Co2FeO4 [Imma], at 600 K; r²SCAN+U; κ_L along a 14 W m⁻¹ K⁻¹; lattice thermal conductivity along the b axis 13 W m⁻¹ K⁻¹; c-axis phonon thermal conductivity k_ph 13 W m⁻¹ K⁻¹
CrVO3 [R3c], at 300 K; r²SCAN+U; phonon thermal conductivity (κ_ph) 29 W m⁻¹ K⁻¹; κ_lat without phonon-isotope scattering 29 W m⁻¹ K⁻¹; κ_ph with boundary scattering for 100 nm grains 16 W m⁻¹ K⁻¹; thermal diffusivity α (lattice only) 9.5 mm²/s; ρc_v 3.06 MJ/(m³ K); mode-heat-capacity-weighted average anharmonic linewidth as a percentage of frequency 0.74
pyrochlore Ca₂Sb₂O₇, evaluated at temperature T = 300 K; r²SCAN; phonon thermal conductivity (κ_ph) 11 W m⁻¹ K⁻¹; κ_lat without phonon-isotope scattering 11 W m⁻¹ K⁻¹; κ_ph with boundary scattering for 100 nm grains 6.5 W m⁻¹ K⁻¹; thermal diffusivity α (lattice only) 4.6 mm²/s; ρc_v 2.49 MJ/(m³ K); mode-heat-capacity-weighted average anharmonic linewidth as a percentage of frequency 1.2
monoclinic ZrAsO₄F [C2/m, No. 12], evaluated at temperature T = 300 K; r²SCAN; κ_L along a 5.0 W m⁻¹ K⁻¹; lattice thermal conductivity along the b axis 4.3 W m⁻¹ K⁻¹; c-axis phonon thermal conductivity k_ph 4.2 W m⁻¹ K⁻¹
orthorhombic VO [Pmmn, No. 59], evaluated at temperature T = 300 K; r²SCAN+U; phonon thermal conductivity (κ_ph) 64 W m⁻¹ K⁻¹; κ_lat without phonon-isotope scattering 64 W m⁻¹ K⁻¹; κ_ph with boundary scattering for 100 nm grains 33 W m⁻¹ K⁻¹; thermal diffusivity α (lattice only) 20 mm²/s; ρc_v 3.26 MJ/(m³ K); mode-heat-capacity-weighted average anharmonic linewidth as a percentage of frequency 0.53
orthorhombic AlGaO₃ [Pna2₁, No. 33], evaluated at temperature T = 600 K; r²SCAN; κ_L along a 2.2 W m⁻¹ K⁻¹; lattice thermal conductivity along the b axis 1.9 W m⁻¹ K⁻¹; c-axis phonon thermal conductivity k_ph 1.8 W m⁻¹ K⁻¹
rhombohedral PtBaF [R3̄m, No. 166], evaluated at temperature T = 300 K; r²SCAN; κ_L along a 8.0 W m⁻¹ K⁻¹; lattice thermal conductivity along the b axis 8.0 W m⁻¹ K⁻¹; c-axis phonon thermal conductivity k_ph 3.0 W m⁻¹ K⁻¹
orthorhombic WYN₃ [Cmcm, No. 63], evaluated at temperature T = 300 K; r²SCAN; κ_L along a 25 W m⁻¹ K⁻¹; lattice thermal conductivity along the b axis 6.8 W m⁻¹ K⁻¹; c-axis phonon thermal conductivity k_ph 14 W m⁻¹ K⁻¹
SrGa2Te4 [Cccm], at 300 K; r²SCAN+rVV10; phonon thermal conductivity (κ_ph) 1.9 W m⁻¹ K⁻¹; κ_lat without phonon-isotope scattering 1.9 W m⁻¹ K⁻¹; κ_ph with boundary scattering for 100 nm grains 1.3 W m⁻¹ K⁻¹; thermal diffusivity α (lattice only) 1.5 mm²/s; ρc_v 1.22 MJ/(m³ K); mode-heat-capacity-weighted average anharmonic linewidth as a percentage of frequency 1.4
orthorhombic RhLaO₃ [Pnma, No. 62], evaluated at temperature T = 300 K; r²SCAN; κ_L along a 6.2 W m⁻¹ K⁻¹; lattice thermal conductivity along the b axis 5.9 W m⁻¹ K⁻¹; c-axis phonon thermal conductivity k_ph 6.4 W m⁻¹ K⁻¹; vs lab value: thermal conductivity 1.5 W/(m K) (GdFeO3 type, polycrystal, 300 K)
trigonal Sr₂BaSb₂ [P3̄m1, No. 164], evaluated at temperature T = 300 K; r²SCAN+rVV10; κ_L along a 1.7 W m⁻¹ K⁻¹; lattice thermal conductivity along the b axis 1.7 W m⁻¹ K⁻¹; c-axis phonon thermal conductivity k_ph 2.1 W m⁻¹ K⁻¹
cubic SnSe₂ [Fd3̄m, No. 227], evaluated at temperature T = 300 K; r²SCAN+rVV10; phonon thermal conductivity (κ_ph) 4.0 W m⁻¹ K⁻¹; κ_lat without phonon-isotope scattering 4.1 W m⁻¹ K⁻¹; κ_ph with boundary scattering for 100 nm grains 2.4 W m⁻¹ K⁻¹; thermal diffusivity α (lattice only) 2.7 mm²/s; ρc_v 1.50 MJ/(m³ K); mode-heat-capacity-weighted average anharmonic linewidth as a percentage of frequency 1.5; vs lab value: SnSe2 (P-3m1): thermal conductivity 6.9 W/(m K) (single crystal, in the basal plane, 300 K, laser flash)